First-principles data

Bi2TeS2 in P3m1 / rev-vdW-DF2 / magnetic moment per atom: 0.00 μB/atom
K₄H₄O₃ in R3m / r2SCAN / ΔHf: -1.20 eV atom⁻¹
La₅B₄N₉ in Pbcm / r2SCAN / shear elastic modulus: 68 GPa / modulus of elasticity: 173 GPa
Ti₂HfSr₂Cs₂O₈F₂ in Fmm2 / r2SCAN+rVV10 / density: 5.77 g/cm³ / decomposition energy ΔEd (compound minus competing phases): 53 meV atom⁻¹ / cohesion energy: 6.13 eV atom⁻¹
LiNbSeS in R3m, (11-20) surface / r2SCAN+rVV10 / γ_surf: 1.60 J/m²
Cu₇K₄₀AsO₁₆Se₈ in Fmm2, carriers: electrons / HSE06 with spin-orbit coupling where it matters, at 300 K / conduction-band DOS effective mass from HSE06: 0.72 m_0
SnSr₃SeS₃ in Cm, neutral Se vacancy, Se-rich / r2SCAN / defect formation energy: 3.72 eV
platinum cadmium phosphide Pt₃Cd₂P in P4₁32 / r2SCAN / magnetic moment per atom: 0.00 μB/atom
hafnium tungsten oxide HfW₂O₆ in Pbcn, (110) surface plane / r2SCAN / VBM depth below vacuum: 5.24 eV
palladium platinum telluride PdPtTe₃ in P2₁/m / r2SCAN+rVV10 / cell volume per atom: 23.9 A^3/atom
ZnBeSe2 in Pna21 / HSE06 / ΔHf: -0.89 eV atom⁻¹
ZnTl₂GeTe₄ in I4̄2m / the study of doping limits (r2SCAN+rVV10, against HSE06's band edges) / n-type Fermi-level pinning position below the conduction band edge: 0.02 eV
LiTiTa3N5 in C2/m / r2SCAN / shear elastic modulus: 198 GPa / modulus of elasticity: 482 GPa
intermetallic Ta₂Co₃Ga in P6₃/mmc, (101̄1) surface plane / r2SCAN / γ_surf: 2.75 J/m²
LiCrF6 in P-1 / r2SCAN+U+rVV10 / shear elastic modulus: 14 GPa / modulus of elasticity: 34 GPa
KC3ON4H in C2/c, element: N / r2SCAN, with a core hole / mean EB(N 1s) with the core hole included: 397.18 eV / maximum N 1s BE difference between sites: 2.09 eV
yttrium hafnium nitride Y₂Hf₇N₁₀ in C2/m / r2SCAN / density: 10.16 g/cm³ / decomposition energy ΔEd (compound minus competing phases): 113 meV atom⁻¹ / cohesion energy: 7.14 eV atom⁻¹ / total DOS at the Fermi energy: 0.26 per eV per atom
FeOs in Pm-3m / r2SCAN / bulk modulus K: 279 GPa
zirconium oxide Zr₂O in Pnnm / r2SCAN / ΔHf: -1.96 eV atom⁻¹
phosphorus oxynitride (PON) in I2₁2₁2₁ / r2SCAN / ΔHf: -1.28 eV atom⁻¹ [measured: PON (alloy, I-42d): formation enthalpy -371.7 kJ/mol, or -1.284 eV/atom (298 K, high-temperature solution calorimetry in sodium molybdate melt)]
Zr3N4 in Pnma, (001) surface / r2SCAN / γ_surf: 1.30 J/m²
magnesium iridium boride Mg₂Ir₆B in Fm3̄m / r2SCAN / density: 16.04 g/cm³ / decomposition energy ΔEd (compound minus competing phases): 43 meV atom⁻¹ / cohesion energy: 6.13 eV atom⁻¹ / total DOS at the Fermi energy: 0.71 per eV per atom
ordered CaSe₀.₅S₀.₅ in P6̄m2 / evGW0 from r2SCAN / minimum vertical QP gap in eigenvalue-only self-consistent GW with fixed W (evGW0): 5.05 eV
NbTiMgCuO₆ in R3̄ / r2SCAN+U / ΔHf: -2.70 eV atom⁻¹